DFT results

η-Sn4Au (No. 68), (010)-plane biaxial strain: -1.6%
functional: r2SCAN+SOC
average volume per atom: 25.0 Å3/atom
expt.: unstrained Sn4Au (Aea2): volume = 24.84 Å³/atom (diffraction)